{"compound": "Ca₂Br₃Cl", "space_group": "Pm, no. 6", "system": "under uniaxial strain of +2.4% in the [001] direction, other dimensions fixed", "method": "r2SCAN", "mean distance to the nearest neighbour [Å]": 2.842, "shortest distance from Cl to its first shell of neighbours [Å]": 2.774, "longest distance from Cl to its first shell of neighbours [Å]": 2.791}
{"compound": "Ga₈Te₂Se₅S", "space_group": "P3m1, no. 156", "system": "[11-20] axis strained uniaxially by -0.5%", "method": "LDA", "computed smallest direct gap [eV]": 0.230}
{"compound": "chalcopyrite InGaP₂", "space_group": "I-42d, no. 122", "method": "HSE06@PBE", "computed band gap [eV]": 1.9, "measured": "Ga0.5In0.5P (alloy, F-43m): band gap = 1.9 eV (298 K, direct, random alloy (disordered Ga/In))"}
{"compound": "ZrTiSi₄", "space_group": "Amm2, no. 38", "method": "PBE", "formation energy [eV per atom]": -0.6}
{"compound": "SnTe₂", "space_group": "P6₃mc, no. 186", "method": "PBEsol+D3(BJ)", "volume [Å³ per atom]": 29}
{"compound": "Fe₄CoNi", "space_group": "Amm2, no. 38", "method": "MACE-MPA-0 (machine-learned potential)", "shear modulus (Hill average) [GPa]": 79.14, "Young's modulus (Hill average) [GPa]": 209.1}
{"compound": "GaNbZr₂H₆", "space_group": "Amm2, no. 38", "system": "at p = 1.5 GPa", "method": "rVV10", "volume [Å³ per atom]": 11}
{"compound": "WMoO₄", "space_group": "P-6m2, no. 187", "method": "r²SCAN+rVV10", "lowest optical phonon at the zone centre (negative if imaginary) [cm⁻¹]": 27.87}
{"compound": "GaAlP2", "space_group": "P-4m2", "method": "PBEsol", "volume [Å³ per atom]": 20}
{"compound": "SrCa₂F₆", "space_group": "I4/mmm, no. 139", "system": "(001) plane strained biaxially by -2%", "method": "PET-MAD-S 1.6 (machine-learned potential)", "volume [Å³ per atom]": 14}
{"compound": "Cd₂Bi₂S₄IBr", "space_group": "Cm, no. 8", "system": "(001) plane strained biaxially by +1.2%", "method": "optB88-vdW", "electron effective mass [electron masses]": 0.33}
{"compound": "InGaO₃", "space_group": "C2/m, no. 12", "method": "SevenNet-0 (machine-learned potential)", "volume [Å³ per atom]": 12, "measured": "InGaO3 (P63/mmc): volume = 11.42 Å³/atom (diffraction)"}
{"compound": "LaPd₂", "space_group": "P6/mmm, no. 191", "system": "(0001) plane strained biaxially by -1%", "method": "PBEsol", "density of states within about 0.2 eV of the Fermi level [states/eV per atom]": 0.642, "mean Fermi velocity [10⁵ m/s]": 4.054, "mean in-plane stress, positive in tension [GPa]": -1.858}
{"compound": "GeSi₂N₄", "space_group": "P2₁/m, no. 11", "system": "(100) plane strained biaxially by -0.5%", "method": "PBE", "energy relative to the unstrained cell [meV/atom]": 0.810, "mean in-plane stress, positive in tension [GPa]": -2.167}
{"compound": "ScInN₂", "space_group": "R-3m, no. 166", "system": "at p = 4 GPa", "method": "SevenNet-l3i5 (machine-learned potential)", "volume [Å³ per atom]": 12}
{"compound": "Pb3C2Ge", "space_group": "P3m1", "method": "PET-OMAD-S (machine-learned potential)", "lowest optical phonon at the zone centre (negative if imaginary) [cm⁻¹]": 20.57}
{"compound": "BaZrS3", "space_group": "P3m1", "method": "MACE-MPA-0 (machine-learned potential)", "lowest optical phonon at the zone centre (negative if imaginary) [cm⁻¹]": 58.67}
{"compound": "Pt₂Si", "space_group": "P6₃/mmc, no. 194", "system": "at p = 6 GPa", "method": "PBE", "volume [Å³ per atom]": 15, "measured": "Pt2Si (I4/mmm) at ambient pressure: volume = 15.49 Å³/atom (diffraction)"}
{"compound": "AgNi₃Al₄", "space_group": "P4/mmm, no. 123", "method": "r2SCAN", "volume [Å³ per atom]": 13}
{"compound": "GeHfO₃", "space_group": "Amm2, no. 38", "method": "r2SCAN", "formation energy [eV per atom]": -2.6}
{"compound": "21R-SiC", "method": "mBJ", "computed band gap [eV]": 2.8, "measured": "band gap = 2.86 eV (21R, exciton energy gap, at 4.2 or 6 K)"}
{"compound": "SrZn₂N₂", "space_group": "P2/m, no. 10", "method": "r2SCAN", "shortest distance from Sr to its first shell of neighbours [Å]": 2.652, "longest distance from Sr to its first shell of neighbours [Å]": 3.425}
{"compound": "Ga₂SeS", "system": "freestanding sheet", "method": "PBE", "remark": "doubtful", "ionization energy [eV]": 6.2}
{"compound": "YLaTaNbO₈", "space_group": "P2, no. 3", "method": "MACE-MPA-0 (machine-learned potential)", "remark": "without LO-TO splitting", "highest zone-center phonon [cm⁻¹]": 756}